Computed values

| Crystal | Space group | Case | observed | Method | Remark | Calculated direct gap Eg,dir [eV] |
|---|---|---|---|---|---|---|
| orthorhombic GeTiO₄ | Cmmm | - | - | GW (G₀W₀@PBEsol) | - | 2.805 |
| orthorhombic TaNb₂P₃ | Fdd2 | - | - | BLYP | doubtful: the gap is so narrow that the bands may be crossed or inverted | 0.138 |
| cadmium chloride (CdCl₂) | - | 2D sheet | - | PBE+D3(BJ) | - | 3.966 |
| BaZn2F6 | P-3m1 | - | - | DFT-r2SCAN | - | 4.973 |
| trigonal Sn₂S₃Se | P3m1 | (0001) biaxial strain, ε = +1% | - | DFT (LDA) | - | 1.000 |
| hexagonal C₃Sn₃N₈ | P6̄ | pressure: 10 GPa | - | HSE06@PBE | - | 1.595 |
| monoclinic Y₄AsO₄Cl | P2/m | ε_[010] = +1%, uniaxial | - | PBE0@PBE | - | 2.777 |
| cubic double perovskite ScPb₂TaO₆ | - | - | - | HSEsol | - | 3.976 |
| monoclinic YInAlN₃ | P2₁ | +1.2% [100]/[010] shear strain | - | DFT-PBE | - | 2.175 |
| Mg2CdZnO4 | C2/m | - | - | DFT-r2SCAN | - | 2.071 |
| quartz (silica) | P3₂21 | - | SiO2 (P42/mnm): optical gap = 8.75 eV (single crystal, 290 K, optical absorption threshold) | DFT-PBEsol | - | 6.032 |
| In3Al3P4As2 | Cm | +0.8% biaxial strain in the (010) plane | - | HSE06@PBE | - | 2.056 |
| monoclinic Al₂TaNbO₈ | Cm | (001) biaxial strain, ε = -0.75% | - | HSE06@PBE | - | 5.888 |
| orthorhombic Ge₃Si₇ | Imm2 | (001) biaxial strain, ε = +1.5% | - | HSE06@PBE | - | 1.301 |
| trigonal MgZnO₂ | P3m1 | - | MgZnO2 (alloy, P63mc): band gap = 4.5 eV (film) | GW (G₀W₀@PBE) | - | 3.403 |
| β-sodium disulfide | P6₃/mmc | - | - | GW (G₀W₀@PBE) | - | 2.923 |
| trigonal B₂NP | P3m1 | - | - | GW (G₀W₀@PBE) | - | 1.890 |
| cubic magnesium orthostannate (Mg₂SnO₄) | Fd3̄m | at the lattice parameters of Mg₂GeO₄ | - | DFT-PBEsol | - | 2.502 |
| cubic Mg₃Ag₂S₄ | P4̄3m | - | - | DFT-PBEsol | - | 1.091 |
| monoclinic zirconium tetrachloride (ZrCl₄) | P2/c | - | - | GW (G₀W₀@PBE) | - | 5.954 |
| hexagonal Ca₅As₃H | P6₃/mcm | (0001) biaxial strain, ε = -2% | - | DFT-PBE | - | 0.580 |
| InAlPAs | Pmm2 | at 2 GPa | - | DFT-PBEsol | - | 1.193 |
| rhombohedral MgZn₄O₅ | R3m | pressure: 10 GPa | Zn0.8Mg0.2O (alloy, Fm-3m): smallest direct gap = 4.73 eV (film, abstract says band gap) | DFT-PBE | - | 0.976 |
| monoclinic ZrTi₃O₈ | P2 | ε_[001] = -0.8%, uniaxial | - | HSE03 | - | 4.162 |